Simulation summary

PBE gives Ga2Cu9Au (P3m1) a volume of 13.5 Å³ per atom.

PET-OMat-S (machine-learned potential) gives NbZrF6 (Fm-3m) (ε_biax = +3% in the (001) plane) a volume of 20.3 Å³ per atom.

PBEsol predicts that RuIr (R-3m) has a volume of 13.7 Å³ per atom.

optB88-vdW predicts that WReS2Se2 (P-6m2) (+1.5% biaxial strain in the (0001) plane) has a volume of 19.9 Å³ per atom.

MACE-MPA-0 (machine-learned potential) gives ordered PbS0.25Se0.5Te0.25 (Cm) (ε_biax = +1.5% in the (100) plane) a volume of 31.2 Å³ per atom.

r2SCAN gives Al3CoTaTi (Amm2) (ε_biax = +0.75% in the (010) plane) a volume of 14.8 Å³ per atom.

PET-OMat-S (machine-learned potential) gives HfTa4NbC6 (P3m1) a volume of 11.4 Å³ per atom.

r2SCAN predicts that SiGe5P8 (Pm) has a volume of 22.8 Å³ per atom.

r2SCAN gives Hf2TiO6 (I4/mmm) (at 4 GPa) a volume of 10.1 Å³ per atom.

PBE predicts that Ta3Nb2C5 (R-3m) (+1% biaxial strain in the (0001) plane) has a volume of 11.4 Å³ per atom.

PBE+D3(BJ) gives ordered W0.25Mo0.75S0.75Se1.25 (P3m1) a volume of 18.8 Å³ per atom.

GFN1-xTB (tight binding) gives ordered Ge0.25Si0.75 (C2) a volume of 23.7 Å³ per atom.

r2SCAN+D3(BJ) predicts that CuAu-ordered Ga2PAs (P-4m2) has a volume of 21.2 Å³ per atom.

WC gives SiGa (I-4m2) a volume of 16.9 Å³ per atom.

CHGNet 0.3.0 (machine-learned potential) gives spinel CdIn2O4 (Fd-3m) a volume of 14.5 Å³ per atom. Measurements on it find a volume of 13.75 Å³/atom (diffraction).

optB88-vdW gives AlBP2 (C2/m) (at 4 GPa) a volume of 14.3 Å³ per atom.

PBE predicts that NbHfCN (R3m) (-1.5% axial strain in the [0001] direction) has a volume of 11.5 Å³ per atom.

SevenNet-l3i5 (machine-learned potential) predicts that NbTaC (P3m1) has a volume of 14.2 Å³ per atom.

PET-OMAD-S (machine-learned potential) gives ordered Ge0.2Si0.8C (Cm) (-1.5% axial strain in the [010] direction) a volume of 10.5 Å³ per atom.

PET-MAD-S 1.6 (machine-learned potential) predicts that ordered TaNbCTe0.5S0.5 (Pmm2) (+3% axial strain in the [010] direction) has a volume of 15.1 Å³ per atom.

SevenNet-0 (machine-learned potential) gives TiHf2Se6 (Immm) (remark: doubtful: it relaxed to a cell whose proportions differ from the given one's by over 8%) a volume of 22.8 Å³ per atom.

r2SCAN gives HfTiO4 (P21212) a volume of 11.2 Å³ per atom.

GFN1-xTB (tight binding) gives ordered Zr0.25Ti1.75N (Amm2) (-3% axial strain in the [001] direction) a volume of 12.3 Å³ per atom.

PBEsol predicts that cubic perovskite TiBaO3 has a volume of 12.5 Å³ per atom. In the lab, it shows a volume of 12.87 Å³/atom (diffraction).

PBE predicts that akimotoite (MgSiO3) has a volume of 9.1 Å³ per atom. In the lab, it shows a volume of 8.75 Å³/atom (diffraction).

MACE-MPA-0+D3(BJ) (machine-learned potential) predicts that Sn2SiGeO8 (I-4) has a volume of 10.2 Å³ per atom.

CHGNet 0.3.0 (machine-learned potential) predicts that MgS (P63mc) has a volume of 23.1 Å³ per atom. In experiments on MgS (Fm-3m), the volume is 17.61 Å³/atom (diffraction).

PET-OMat-S (machine-learned potential) predicts that LiAgCl2 (R-3m) has a volume of 19.8 Å³ per atom.

PET-OMat-S (machine-learned potential) gives AgCuSnBi (P3m1) a volume of 23.2 Å³ per atom.

rev-vdW-DF2 gives Al4N3P (P-6m2) a volume of 18.1 Å³ per atom.

PBE predicts that VTiHf2Si4 (Pmm2) has a volume of 16.0 Å³ per atom.

r2SCAN gives Zn5CdS6 (P3m1) (at 1 GPa) a volume of 20.2 Å³ per atom.